Relaxed structures from a DFT study of interstitial Si in MgAl2O4 (Fd-3m)

They can include metastable forms and reference structures, such as a clean host or a free molecule. Learned potentials proposed many of the starting structures, and made any amorphous part.

A periodic cell (Al52Mg26O104Si, charge -2), relaxed in r2SCAN:
183
Lattice="12.1271 4.0424 0 4.0424 0 12.1271 0 -12.1271 4.0424" pbc="T T T"
Mg 9.068 0.992 1.008
O 1.899 -2.057 1.882
O 9.999 -2.131 1.917
O 4.324 -0.021 1.888
O 12.234 0.169 1.888
Al 2.083 -3.902 1.973
Al 8.117 -2.03 2.049
Al 6.135 -0.033 2.014
O 4.016 -4.048 2.134
Al 12.074 2.005 2.064
O 6.248 -1.931 2.157
O 8.012 -0.122 2.167
O 10.133 2.071 2.179
Mg 7.076 -5.048 3.038
Mg 11.085 -0.953 3.005
Mg 3.002 -0.883 2.991
O 1.66 -7.567 3.17
O 11.923 -6.029 3.792
O 6.176 -8.199 3.946
Al 1.957 -5.957 3.88
O 3.911 -5.922 3.891
O 10.246 -4.176 3.901
O 2.159 -4.068 3.891
Al 8.076 -8.097 4.04
Al 10.075 -6.063 4.005
Al 12.311 -4.182 4.02
Al 4.055 -4.003 4.017
O 8.005 -1.921 3.969
O 6.203 -0.118 3.961
O 11.982 2.109 3.978
O 4.248 -10.246 4.1
O 4.156 -2.088 4.147
Al 6.078 -2.017 4.053
Al 8.089 -0.007 4.082
Al 10.075 2.012 4.079
O 10.015 -8.011 4.159
O 8.183 -6.195 4.153
O 5.966 -3.925 4.163
O 12.223 -1.913 4.167
O 1.875 0.11 4.233
O 9.978 0.116 4.188
O 8.168 1.909 4.199
Mg 0.5 -11.701 4.6
O 1.949 -9.003 4.847
Mg 5.008 -7.074 5.048
Mg 9.167 -3.059 5.048
Mg 13.133 1.001 5.05
Mg 5.093 0.984 5.121
O 1.961 -6.193 5.869
O 9.984 -6.201 5.944
O 4.157 -3.936 5.941
O 12.181 -3.798 5.908
Si 1.818 -10.354 5.964
O 6.007 -10.235 5.975
O 8.17 -7.991 5.953
O 5.956 -2.14 5.963
Al 4.04 -2.032 6.046
Al 12.111 -1.972 5.994
O 8.186 0.112 5.989
O 9.976 1.903 5.99
Al 4.132 -10.162 6.144
Al 10.036 -8.122 6.113
Al 8.089 -6.068 6.061
Al 6.077 -4.051 6.058
Al 10.096 0.004 6.093
Al 14.131 4.023 6.094
O 11.856 -8.313 6.242
O 6.172 -5.962 6.169
O 7.992 -4.163 6.152
O 2.132 -1.943 6.18
O 10.202 -1.877 6.178
O 3.924 -0.141 6.184
O 12.018 -0.078 6.205
O 3.988 -8.171 6.299
Al 2.028 -7.986 6.302
Mg 11.287 -5.15 6.994
Mg 7.069 -9.09 7.117
Mg 3.054 -5.085 7.057
Mg 7.098 -1.048 7.081
O 10.152 -8.224 8.031
O 7.987 -5.962 7.968
O 6.203 -4.155 7.959
O 3.93 -1.949 7.972
O 12.039 -1.91 7.959
O 10.222 -0.12 7.996
O 4.004 -9.949 8.141
Al 12.094 -8.076 8.128
Al 6.086 -6.051 8.106
Al 8.132 -4.065 8.062
Al 10.138 -2.057 8.062
Al 4.048 -0.044 8.073
Al 12.127 -0.019 8.085
Al 14.144 1.977 8.062
Al 2.019 -10.015 8.237
O 2.199 -8.052 8.158
Al 4.107 -8.071 8.17
O 4.195 -6.134 8.244
O 10.044 -3.978 8.159
O 8.235 -2.167 8.171
O 5.96 0.081 8.166
O 14.049 0.071 8.187
O 12.234 1.885 8.196
O 6.005 -7.945 8.26
O 12.113 -6.211 8.383
Mg 9.089 -7.054 9.133
Mg 5.066 -3.066 9.074
Mg 9.107 1.018 9.104
Mg 13.095 -2.974 9.187
O 5.99 -6.135 10.031
O 8.217 -3.954 9.977
O 10.026 -2.161 9.971
Al 6.107 -0.017 10.04
O 4.14 0.059 9.992
O 12.244 0.079 9.991
O 14.006 1.86 9.959
Al 8.077 -10.1 10.144
O 12.231 -8.015 10.082
O 4.2 -7.933 10.071
O 14.024 -6.17 10.092
Al 10.115 -4.067 10.091
Al 8.112 -2.037 10.075
O 6.209 -1.944 10.133
Al 14.152 -0.023 10.109
Al 12.11 2 10.095
Al 6.091 -8.054 10.174
Al 12.091 -6.09 10.185
Al 4.082 -6.048 10.167
O 12.001 -4.155 10.246
O 3.936 -4.129 10.238
O 8.02 -0.14 10.171
O 10.239 2.127 10.204
O 6.187 -9.981 10.259
O 7.988 -8.185 10.264
O 10.185 -5.957 10.278
O 14.283 -1.894 10.258
Mg 15.062 2.976 11.022
Mg 11.123 -1.036 11.1
Mg 3.057 -9.061 11.168
Mg 11.089 -9.121 11.152
Mg 7.09 -5.025 11.167
O 6.205 -0.176 11.873
O 7.982 -9.996 12.043
O 14.257 -8.245 12.035
O 10.214 -4.132 12.029
O 8.006 -1.92 11.972
O 14.269 -0.087 12.028
O 12.03 2.126 12.007
O 6.183 -8.184 12.067
O 3.966 -5.938 12.076
O 11.989 -5.946 12.053
Al 4.05 -4.026 12.138
Al 12.111 -4.023 12.137
Al 6.09 -2.001 12.057
Al 8.108 0.012 12.12
Al 10.12 2.002 12.121
O 4.145 -10.29 12.193
Al 6.067 -10.1 12.152
Al 8.084 -8.083 12.181
O 8.224 -6.163 12.243
Al 10.095 -6.053 12.157
O 13.985 -3.917 12.206
O 5.94 -3.829 12.176
O 4.133 -2.008 12.232
Al 14.176 -2.023 12.157
O 10.075 0.099 12.221
O 10.003 -7.978 12.268
O 12.243 -2.11 12.251
Mg 13.09 -7.122 13.098
Mg 9.144 -2.958 13.132
Mg 5.127 -7.106 13.367
O 5.94 -10.253 14.013
O 3.777 -8.314 14.043
O 6.26 -5.674 14.041
O 12.232 -3.928 14.048
Al 3.975 -10.137 14.066
O 8.202 -7.968 14.069
O 10.003 -6.165 14.057
Al 8.088 -6.01 14.132
Al 14.124 -4.083 14.132
Al 10.084 -8.086 14.17
O 14.148 -6.017 14.222
O 12.016 -8.216 14.265
Mg 6.972 -9.068 15.261

A periodic cell (Al52Mg26O104Si, charge -1, atomic moments summing to 0.4 μB), relaxed in r2SCAN with forces of up to 0.11 eV/Å left:
183
Lattice="12.1271 4.0424 0 4.0424 0 12.1271 0 -12.1271 4.0424" pbc="T T T"
Mg 9.064 1.054 1.024
O 1.913 -2.132 1.916
O 4.171 0.095 1.889
O 12.256 0.127 1.944
Al 2.025 -4.03 2.034
O 9.99 -2.145 1.957
Al 6.081 0.017 2.012
Al 12.12 2.035 1.997
O 3.93 -4.126 2.126
Al 8.081 -2.029 2.05
O 6.19 -1.884 2.124
O 7.988 -0.091 2.138
O 10.206 2.145 2.123
Mg 3.034 -0.987 2.995
Mg 11.115 -1 3.02
Mg 7.103 -5.073 3.053
O 12.039 -5.98 3.904
O 3.943 -5.924 3.924
O 10.241 -4.177 3.904
O 8.006 -1.88 3.931
O 6.2 -0.071 3.923
O 11.966 2.163 3.887
O 6.137 -8.146 3.984
Al 2.023 -6.091 4.035
Al 10.146 -6.088 4.016
O 2.143 -4.132 4.012
Al 12.136 -4.058 4.016
Al 4.117 -3.989 3.99
Al 6.091 -1.971 4.02
Al 8.099 0.016 4.043
Al 10.081 2.037 4.025
O 4.151 -10.233 4.144
Al 6.045 -10.071 4.061
Al 8.069 -8.063 4.063
O 1.916 -8 4.136
O 8.275 -6.179 4.112
O 6.027 -3.862 4.086
O 12.217 -2.148 4.106
O 4.197 -2.043 4.083
O 10.012 -7.992 4.151
O 1.882 0.04 4.164
O 10.021 0.129 4.154
O 8.202 1.921 4.158
Mg 1.005 -11.165 5.006
Mg 9.178 -2.991 5.002
Mg 13.051 1.114 4.954
Mg 5.077 1 5.081
Mg 4.996 -6.976 5.216
O 4.253 -3.766 5.792
O 1.823 -6.206 5.895
O 10.053 -6.182 5.936
O 12.205 -3.962 5.906
O 6.023 -2.048 5.906
O 10.021 1.92 5.948
O 5.947 -10.209 5.961
O 8.214 -7.957 5.959
Al 8.179 -6.014 6.016
O 6.375 -5.863 6.02
Al 6.177 -3.982 6.016
Al 4.113 -1.968 6.029
Al 12.12 -2.049 6.048
O 8.235 0.116 5.957
O 2.13 -10.101 6.127
Al 4.024 -10.14 6.056
Al 1.991 -8.135 6.069
Al 10.109 -8.083 6.053
O 8.129 -4.106 6.138
Al 10.139 0.017 6.062
Al 8.107 2.015 6.082
Al 14.133 4.01 6.075
O 3.891 -8.269 6.219
O 12.014 -8.199 6.162
O 2.138 -2.009 6.181
O 10.258 -1.875 6.167
O 3.917 -0.115 6.175
O 12.105 -0.085 6.168
Mg 2.475 -4.414 6.467
Mg 7.073 -9.084 7.073
Mg 11.16 -5.065 7.086
Mg 7.133 -1.02 7.093
Si 4.103 -5.571 7.618
O 1.955 -8.417 7.913
O 6.384 -3.985 7.895
O 3.903 -10.089 7.991
O 10.198 -8.196 7.971
O 8.073 -5.94 7.97
Al 8.189 -3.99 8.049
O 3.938 -1.91 7.971
O 12.047 -1.895 7.982
O 10.25 -0.082 7.97
Al 1.975 -10.204 8.055
Al 12.091 -8.095 8.088
Al 6.248 -6.081 8.103
Al 10.174 -2.007 8.109
Al 4.061 -0.033 8.098
Al 12.112 0.031 8.136
Al 14.139 2.032 8.139
Al 3.984 -8.231 8.172
O 12.195 -6.25 8.21
O 10.069 -3.918 8.202
O 8.3 -2.085 8.203
O 5.977 0.081 8.196
O 12.204 1.964 8.237
O 5.942 -8.038 8.251
O 13.938 0.177 8.255
O 3.253 -6.621 8.64
Mg 5.01 -3.191 9.012
Mg 13.33 -2.978 9.048
Mg 9.13 -7.077 9.125
Mg 9.12 1 9.125
O 12.231 -8.019 10.01
O 14.029 -6.23 10.004
O 8.248 -3.94 9.988
O 10.037 -2.127 10.019
O 4.168 0.078 10.001
O 12.189 0.163 10.05
O 14.022 1.931 10.039
O 4.22 -8.128 10.15
O 5.945 -6.223 10.071
Al 12.144 -6.064 10.114
Al 10.166 -4.029 10.11
Al 8.108 -2.044 10.098
Al 6.074 -0.055 10.094
Al 12.103 2.051 10.137
O 7.999 -8.2 10.238
Al 6.073 -8.122 10.151
O 10.243 -5.949 10.233
O 12.074 -4.145 10.216
O 6.177 -1.973 10.189
O 7.986 -0.138 10.213
Al 14.115 0.003 10.167
O 10.19 2.167 10.244
O 6.22 -10.04 10.252
Al 3.986 -6.144 10.251
O 3.896 -4.188 10.296
O 14.091 -1.839 10.435
Mg 11.093 -9.082 11.149
Mg 7.087 -5.04 11.111
Mg 15.176 3.016 11.127
Mg 2.994 -9.17 11.179
Mg 11.146 -1.023 11.15
O 8.018 -10.008 12.037
O 14.254 -8.215 12.018
O 12.033 -5.962 12.027
O 10.24 -4.153 12.023
O 7.988 -1.934 12.01
O 6.186 -0.154 11.997
O 11.989 2.167 12.042
Al 6.096 -10.137 12.147
O 6.214 -8.23 12.067
Al 8.1 -8.084 12.15
Al 10.117 -6.054 12.142
O 3.912 -5.965 12.106
Al 12.148 -4.04 12.134
Al 6.075 -2.052 12.103
O 14.266 -0.06 12.12
Al 8.102 -0.016 12.116
O 4.175 -10.265 12.248
Al 4.033 -4.042 12.161
O 4.17 -2.133 12.245
Al 14.107 -1.987 12.221
O 10.009 0.121 12.233
O 9.995 -7.957 12.264
O 8.199 -6.158 12.25
O 5.957 -3.946 12.255
O 14.04 -3.938 12.268
O 12.208 -2.136 12.315
Mg 9.127 -3.023 13.139
Mg 5.081 -7.092 13.154
Mg 13.131 -7.095 13.15
O 5.978 -10.254 14.045
O 9.997 -6.152 14.05
Al 4.067 -10.134 14.139
O 8.19 -7.956 14.054
Al 14.157 -4.068 14.148
O 12.25 -3.952 14.057
O 3.954 -8.224 14.24
Al 10.089 -8.056 14.195
Al 8.093 -6.053 14.164
O 14.287 -5.983 14.232
O 11.995 -8.171 14.286
O 6.176 -5.93 14.273
Mg 7.088 -9.111 15.157

A periodic cell (Al52Mg26O104Si, charge +1, atomic moments summing to 0.5 μB), relaxed in r2SCAN:
183
Lattice="12.1271 4.0424 0 4.0424 0 12.1271 0 -12.1271 4.0424" pbc="T T T"
Mg 9.044 1.033 1.028
O 1.919 -2.133 1.934
O 4.157 0.102 1.913
O 12.257 0.136 1.948
Al 2.027 -4.028 2.021
O 9.98 -2.134 1.958
Al 8.065 -2.033 2.05
Al 6.055 0.008 2.028
Al 12.111 2.055 1.978
O 10.192 2.147 2.098
O 3.925 -4.138 2.16
O 6.148 -1.919 2.161
O 7.953 -0.11 2.156
Mg 7.087 -5.069 3.035
Mg 3.069 -1.03 3.04
Mg 11.114 -0.997 3.026
O 6.159 -8.169 3.941
O 3.939 -5.966 3.93
O 12.042 -5.97 3.893
O 10.246 -4.171 3.903
O 11.931 2.2 3.851
Al 6.05 -10.088 4.049
Al 8.084 -8.07 4.033
Al 2.018 -6.117 4.026
Al 10.145 -6.084 3.999
Al 4.078 -4.09 4.034
Al 12.137 -4.064 4.007
Al 6.056 -2.016 4.048
O 7.963 -1.906 3.955
O 6.149 -0.118 3.952
Al 8.068 0.009 4.05
Al 10.052 2.055 4
O 1.914 -7.998 4.134
O 10.006 -7.986 4.125
O 8.256 -6.172 4.106
O 2.134 -4.154 4.068
O 12.228 -2.145 4.123
O 10 0.136 4.146
O 8.165 1.929 4.139
O 4.151 -10.218 4.154
O 5.964 -3.94 4.181
O 4.136 -2.198 4.219
O 1.898 0.049 4.156
Mg 13.025 1.188 4.88
Mg 1.019 -11.136 5.013
Mg 9.196 -2.982 4.992
Mg 5.073 -7.039 5.111
Mg 5.037 1.016 5.062
O 8.212 -7.96 5.94
O 1.882 -6.194 5.918
O 10.064 -6.181 5.916
O 12.222 -3.95 5.916
O 8.195 0.127 5.95
O 10.002 1.937 5.926
O 5.943 -10.203 5.965
Al 10.113 -8.083 6.028
Al 8.21 -6.044 6.006
Al 6.3 -4.015 6.034
O 5.952 -2.16 5.959
Al 12.113 -2.066 6.039
Al 10.115 0.039 6.044
Al 4.034 -10.112 6.058
O 2.138 -10.045 6.138
O 12.015 -8.18 6.14
Al 2.001 -8.119 6.057
O 6.371 -5.906 6.069
O 4.092 -4.099 6.05
O 8.153 -4.121 6.126
Al 4.071 -2.007 6.103
O 12.156 -0.07 6.143
Al 14.131 4.028 6.063
O 3.905 -8.186 6.19
O 2.136 -2.056 6.183
O 10.262 -1.85 6.151
O 3.911 -0.14 6.156
Mg 2.114 -4.328 6.337
Mg 7.049 -9.051 7.067
Mg 11.153 -5.064 7.072
Mg 7.103 -1.028 7.078
Si 4.183 -5.111 7.652
O 2.016 -8.344 7.94
O 10.188 -8.175 7.945
O 6.426 -3.984 7.914
O 10.253 -0.056 7.941
O 3.917 -10.015 7.973
Al 6.28 -6.037 8.035
O 8.1 -5.926 7.953
O 3.938 -1.902 7.982
O 12.046 -1.87 7.957
Al 1.998 -10.17 8.061
Al 3.93 -8.122 8.092
Al 12.088 -8.065 8.06
Al 8.235 -3.984 8.065
Al 10.169 -1.979 8.094
Al 4.052 -0.001 8.08
Al 12.106 0.036 8.145
Al 14.144 2.036 8.148
O 5.882 -7.895 8.158
O 12.222 -6.216 8.196
O 10.09 -3.893 8.192
O 8.3 -2.072 8.185
O 5.965 0.108 8.162
O 13.991 0.141 8.223
O 12.225 1.943 8.217
O 3.305 -6.337 8.319
Mg 13.273 -2.958 9.039
Mg 9.144 -7.064 9.115
Mg 5.072 -3.084 9.081
Mg 9.092 1.029 9.081
O 5.891 -6.129 9.94
O 4.123 -7.97 10.009
O 12.236 -8.011 9.987
O 14.042 -6.211 9.992
O 8.26 -3.918 9.983
O 10.041 -2.103 10.001
O 4.169 0.1 9.974
O 12.217 0.144 10.033
O 14.028 1.924 10.027
Al 8.074 -10.084 10.091
Al 6.03 -8.057 10.085
Al 12.149 -6.049 10.106
Al 10.175 -4.011 10.109
Al 8.121 -2.012 10.094
Al 6.082 -0.014 10.083
Al 12.104 2.048 10.124
O 6.163 -9.969 10.19
O 7.952 -8.161 10.185
Al 3.944 -6.081 10.212
O 10.251 -5.932 10.216
O 12.08 -4.125 10.208
O 6.199 -1.93 10.192
O 7.992 -0.106 10.205
Al 14.125 0.018 10.175
O 10.192 2.153 10.218
O 3.904 -4.151 10.291
O 14.168 -1.867 10.377
Mg 3.001 -9.105 11.129
Mg 11.099 -9.082 11.133
Mg 7.076 -5.028 11.075
Mg 15.184 3.031 11.113
Mg 11.133 -1.005 11.151
O 7.976 -9.974 11.991
O 6.167 -8.174 11.993
O 14.251 -8.219 11.999
O 12.032 -5.95 12.014
O 10.241 -4.14 12.017
O 7.993 -1.915 12.011
O 6.188 -0.127 11.995
O 11.992 2.153 12.02
Al 6.067 -10.098 12.104
Al 8.073 -8.06 12.109
Al 10.116 -6.043 12.12
O 3.921 -5.946 12.082
Al 12.147 -4.031 12.128
Al 6.087 -2.027 12.112
O 14.254 -0.07 12.098
Al 8.095 -0.002 12.12
O 4.159 -10.228 12.209
O 9.979 -7.949 12.229
O 8.186 -6.145 12.223
Al 4.039 -4.033 12.165
O 5.965 -3.934 12.244
O 4.178 -2.124 12.235
Al 14.112 -1.99 12.208
O 10 0.119 12.249
O 14.043 -3.919 12.261
O 12.212 -2.122 12.298
Mg 13.137 -7.082 13.132
Mg 9.104 -3.039 13.132
Mg 5.071 -7.071 13.15
O 5.97 -10.222 14.007
O 8.175 -7.958 14.022
O 9.985 -6.156 14.032
Al 4.062 -10.113 14.12
Al 8.085 -6.061 14.137
Al 14.155 -4.056 14.144
O 12.238 -3.94 14.055
O 3.95 -8.205 14.234
Al 10.088 -8.068 14.152
O 14.285 -5.968 14.223
O 11.999 -8.18 14.254
O 6.17 -5.923 14.279
Mg 7.086 -9.111 15.144

A periodic cell (Al52Mg26O104Si, charge +3, atomic moments summing to 0.7 μB), relaxed in r2SCAN:
183
Lattice="12.1271 4.0424 0 4.0424 0 12.1271 0 -12.1271 4.0424" pbc="T T T"
Mg 9.095 1.018 1.014
O 1.915 -2.106 1.906
O 10.022 -2.142 1.932
O 4.124 0.106 1.895
O 12.245 0.111 1.917
Al 2.017 -4.049 2.034
Al 8.099 -2.012 2.048
Al 6.078 -0.011 2.026
Al 12.143 1.996 1.991
O 6.183 -1.91 2.147
O 7.99 -0.109 2.141
O 10.25 2.156 2.11
O 3.908 -4.162 2.162
Mg 7.05 -5.036 3.043
Mg 11.126 -1.008 3.044
Mg 3.022 -0.996 3.056
O 6.154 -8.207 3.94
O 10.24 -4.171 3.939
O 6.179 -0.108 3.931
O 12.035 2.139 3.892
Al 8.053 -8.092 4.039
Al 10.025 -6.081 4.008
O 3.899 -5.969 3.969
O 2.102 -4.165 3.954
Al 12.109 -4.032 3.951
O 7.989 -1.911 3.954
Al 8.09 0.001 4.047
Al 10.095 2.02 4.029
O 9.976 -7.983 4.138
O 8.163 -6.175 4.142
Al 2.012 -6.059 4.062
O 12.048 -5.966 4.087
Al 4.028 -4.039 4.061
Al 6.065 -2.017 4.053
O 8.207 1.919 4.141
O 4.122 -10.237 4.154
O 1.841 -8.002 4.23
O 5.934 -3.925 4.161
O 12.199 -2.181 4.22
O 4.135 -2.121 4.157
O 10.014 0.125 4.152
Mg 1.268 -11.278 4.906
Mg 5.07 -7.067 5.056
Mg 9.122 -3.036 5.075
Mg 5.082 1.013 5.054
Mg 13.144 1.035 5.051
O 5.958 -10.23 5.949
O 8.162 -7.982 5.949
O 9.953 -6.199 5.923
O 10.012 1.945 5.935
Al 4.092 -10.127 6.048
Al 10.024 -8.115 6.041
O 1.859 -6.202 5.997
O 4.13 -3.917 5.96
O 5.943 -2.119 5.958
O 8.207 0.132 5.955
Al 2.109 -8.058 6.089
Al 8.072 -6.054 6.064
Mg 11.814 -6.013 6.107
Al 6.048 -4.031 6.06
Al 4.034 -2.001 6.056
Al 12.11 -1.907 6.077
O 3.909 -0.074 6.149
Al 10.101 0.05 6.059
O 1.991 -9.977 6.193
O 3.944 -8.224 6.161
O 12.042 -8.032 6.165
O 6.168 -5.942 6.177
O 7.976 -4.145 6.177
O 12.095 -4.024 6.222
O 2.106 -1.862 6.157
O 10.228 -1.878 6.2
O 12.021 -0.06 6.179
Mg 7.064 -9.104 7.077
Mg 3.027 -5.038 7.083
Mg 7.093 -1.014 7.058
O 3.943 -10.01 7.949
Si 11.677 -4.272 7.856
O 2.185 -8.179 7.989
O 10.231 -8.185 7.952
O 7.979 -5.939 7.971
O 6.161 -4.145 7.969
O 3.917 -1.882 7.958
O 12.015 -1.859 7.992
O 10.224 -0.046 7.974
Al 2.105 -10.08 8.112
Al 12.101 -8.169 8.096
Al 4.09 -8.07 8.099
Al 6.063 -6.056 8.082
O 12.097 -5.903 8.103
Al 8.035 -4.054 8.061
Al 10.082 -1.889 8.103
Al 4.045 0.011 8.068
Al 12.137 0.074 8.103
Al 14.145 2.052 8.084
O 1.836 -11.937 8.169
O 5.961 -7.968 8.191
O 4.149 -6.168 8.192
O 10.107 -3.958 8.176
O 8.239 -2.163 8.166
O 5.962 0.114 8.168
O 14.039 0.135 8.195
O 12.239 1.956 8.195
Mg 9.118 -7.043 9.087
Mg 5.031 -3.023 9.067
Mg 9.093 1.055 9.095
Mg 13.24 -2.938 9.178
O 12.198 -7.902 9.948
O 4.157 -7.969 9.996
O 5.96 -6.164 9.989
O 13.987 -6.129 9.968
O 8.235 -3.953 9.955
O 10.018 -2.14 9.981
Al 6.103 -0.038 10.042
O 4.175 0.106 10.002
O 12.245 0.128 10.001
O 14.039 1.937 9.992
Al 8.09 -10.079 10.099
Al 6.078 -8.072 10.109
Al 14.141 -8.057 10.112
Al 4.068 -6.041 10.119
Al 8.099 -2.037 10.085
Al 14.165 0.04 10.123
Al 12.126 2.039 10.117
O 6.183 -9.978 10.205
O 7.989 -8.169 10.209
Al 12.108 -6.046 10.224
O 10.225 -5.922 10.25
O 3.948 -4.128 10.225
Al 10.079 -4.021 10.227
O 6.208 -1.956 10.166
O 8.021 -0.141 10.167
O 10.213 2.138 10.225
O 12.015 -4.132 10.256
O 14.3 -1.859 10.26
Mg 3.04 -9.087 11.121
Mg 11.105 -9.061 11.122
Mg 7.084 -5.052 11.105
Mg 11.138 -1.007 11.125
Mg 15.162 3.031 11.115
O 6.275 -0.214 11.907
O 7.979 -9.977 12.008
O 6.176 -8.191 12.014
O 14.246 -8.155 12.004
O 3.949 -5.942 12.03
O 8.019 -1.962 11.987
O 14.277 -0.084 12.037
O 12.012 2.132 12.023
Al 6.079 -10.097 12.114
Al 8.081 -8.07 12.127
O 12.02 -5.941 12.07
O 10.22 -4.142 12.076
Al 4.053 -4.039 12.127
Al 6.107 -2.079 12.091
Al 8.143 -0.045 12.086
Al 10.109 2.016 12.122
O 4.162 -10.216 12.23
Al 10.086 -6.059 12.18
Al 12.136 -4.021 12.191
O 5.967 -3.947 12.247
O 14.048 -3.931 12.249
O 4.183 -2.107 12.236
Al 14.171 -1.996 12.157
O 10.006 0.103 12.239
O 9.992 -7.956 12.252
O 8.184 -6.158 12.256
O 12.256 -2.125 12.259
Mg 5.065 -7.074 13.123
Mg 13.141 -7.079 13.175
Mg 9.085 -3.035 13.193
O 8.178 -7.97 14.047
O 5.96 -10.233 14.056
Al 4.064 -10.135 14.119
O 9.975 -6.17 14.07
Al 14.154 -4.045 14.145
O 12.256 -3.933 14.071
Al 10.091 -8.083 14.162
Al 8.067 -6.068 14.171
O 3.96 -8.23 14.255
O 12.003 -8.186 14.27
O 6.144 -5.973 14.297
O 14.299 -5.969 14.28
Mg 7.064 -9.078 15.168

A periodic cell (Al24Mg12O48Si, charge +2), relaxed in r2SCAN with forces of up to 0.24 eV/Å left:
85
Lattice="-8.0847 -4.0424 4.0424 -4.0424 4.0424 8.0847 -4.0424 8.0847 -4.0424" pbc="T T T"
Al -4.032 6.076 -2.043
Al -6 8.079 -2.007
O -5.923 6.175 -1.94
O -5.873 7.912 -0.166
O -9.961 3.953 -0.102
O -4.118 6.16 -0.134
Al -8.067 4.056 -0.003
Al -6.02 6.034 -0.029
O -6.159 4.14 0.103
O -7.94 5.973 0.1
O -3.906 1.94 0.155
Al -2.016 2.204 0.18
Mg -6.899 8.985 0.873
Mg -7.096 1.073 1.031
Mg -11.113 5.062 0.99
O -3.877 0.131 1.927
O -10.202 1.935 1.913
O -7.955 4.154 1.902
O -6.149 5.97 1.889
Al -10.108 0.071 2.041
O -2.136 1.953 2.016
Al -6.052 4.051 1.99
Al -8.062 6.075 1.99
Al -4.036 2.031 2.061
O -12.197 3.941 2.119
O -4.115 3.927 2.142
O -9.972 6.18 2.104
O -8.163 8.097 2.114
O -8.22 -0.048 2.153
O -5.912 2.12 2.159
Mg -9.105 3.06 3.023
Mg -5.047 7.073 3.05
Mg -5.017 -0.978 3.051
O -10.004 -0.043 3.941
O -5.941 3.959 3.852
O -8.191 6.201 3.88
O -9.99 7.951 3.925
O -8.19 -1.821 3.981
Al -6.097 2.029 4.047
Al -12.082 4.027 4.02
Al -4.049 4.108 3.991
Al -10.114 6.071 4.039
Al -8.086 0.069 4.077
O -6.195 0.114 4.129
O -4.15 2.177 4.111
Al -8.072 8.057 4.086
O -7.982 1.969 4.18
O -10.204 4.168 4.164
O -12.032 5.952 4.162
O -6.151 8.175 4.19
O -7.946 9.966 4.168
Mg -7.21 4.98 4.926
Mg -11.079 9.116 5.023
Mg -11.117 1.058 5.076
O -12.044 4.164 5.949
O -8.024 0.125 5.973
O -6.19 1.776 5.952
O -10.222 5.962 5.956
O -7.945 8.168 5.969
Al -6.117 -0.059 6.056
Al -8.087 2.045 6.104
Al -10.154 4.056 6.088
Al -12.11 6.074 6.057
Al -14.085 8.14 6.112
O -10.019 2.144 6.228
O -8.295 3.979 6.22
O -3.954 4.224 6.153
O -14.178 6.203 6.183
O -12.23 7.977 6.15
O -5.902 6.074 6.273
Mg -4.318 2.154 6.372
Si -5.686 4.227 6.612
Mg -9.083 7.063 7.074
Mg -9.095 -0.954 7.151
O -12.25 6.18 7.944
O -8.194 2.188 8.008
O -10.049 3.958 8.03
Al -10.106 2.052 8.114
Al -8.189 4.093 8.132
Al -14.126 6.072 8.121
O -6.059 4.307 8.242
O -10.262 0.138 8.274
O -12.03 1.929 8.274
O -10.191 1.95 10.032
Al -12.021 2.178 10.16

A periodic cell (Al24Mg12O48Si, charge +2), relaxed in r2SCAN with forces of up to 0.40 eV/Å left:
85
Lattice="-8.0847 -4.0424 4.0424 -4.0424 4.0424 8.0847 -4.0424 8.0847 -4.0424" pbc="T T T"
Al -4.051 6.028 -2.01
O -5.912 6.284 -1.923
O -9.998 3.964 -0.153
O -4.16 6.266 -0.094
O -5.99 8.05 -0.125
Al -2.05 2.061 -0.032
Al -8.053 4.125 -0.016
Al -6.06 6.116 -0.005
O -3.934 1.913 0.108
O -6.127 4.238 0.064
O -7.976 6.013 0.113
Mg -11.19 5.158 0.732
Mg -6.961 0.934 0.903
Mg -7.128 9.129 1.037
O -3.946 0.137 1.894
O -10.284 1.766 1.858
O -2.11 1.927 1.897
O -7.79 4.229 1.869
O -6.133 6.046 1.891
Al -2.085 0.06 2.019
Al -4.041 2.047 2.006
Al -5.976 4.12 1.992
Al -8.021 6.092 2.036
O -8.216 0.022 2.082
O -6.026 2.155 2.107
O -4.124 3.946 2.1
O -8.28 7.959 2.113
O -11.985 4.031 2.231
O -10.073 5.959 2.229
Mg -8.468 2.421 2.337
Si -10.151 4.105 2.653
Mg -5.057 -0.972 3.02
Mg -5.056 7.091 3.074
O -8.253 -1.817 3.83
O -10.036 -0.099 3.892
O -4.164 2.142 3.903
O -5.918 3.969 3.905
O -8.262 6.208 3.942
O -10.046 8.034 3.908
Al -8.116 0.043 4.025
Al -6.055 2.053 4.036
Al -4.033 4.063 4.033
Al -8.118 8.115 4.025
O -7.962 1.925 4.13
O -6.243 8.19 4.093
O -8.021 10.036 4.144
O -6.188 0.096 4.163
Al -12.286 4.123 4.219
O -12.062 6.024 4.24
Al -10.161 6.247 4.212
O -10.341 4.3 4.27
Mg -11.099 1.061 5.014
Mg -7.099 5.05 4.992
Mg -11.115 9.165 5.082
O -7.987 0.119 5.932
O -6.183 1.952 5.926
O -3.929 4.182 5.945
O -8.056 8.19 5.922
Al -6.108 0.089 6.05
Al -8.103 2.061 6.022
O -10.247 6 6.05
Al -6.132 8.036 6.016
Al -10.097 4.061 6.126
O -12.036 4.211 6.054
Al -12.154 6.117 6.141
O -5.969 6.187 6.112
O -9.996 2.163 6.155
O -8.196 3.965 6.154
O -14.044 6.187 6.195
O -12.221 8.007 6.199
Mg -5.075 3.07 7.04
Mg -9.101 -0.982 7.074
Mg -9.078 7.101 7.112
O -8.167 2.143 7.948
O -9.934 3.9 7.955
Al -10.075 2.01 8.068
Al -8.048 4.045 8.059
Al -14.215 6.067 8.061
O -12.26 6.225 8.121
O -10.212 0.125 8.196
O -11.991 1.938 8.177
O -6.134 4.192 8.205
O -10.218 1.946 9.988
Al -12.139 2.06 10.042
Al -10.108 0.029 10.089
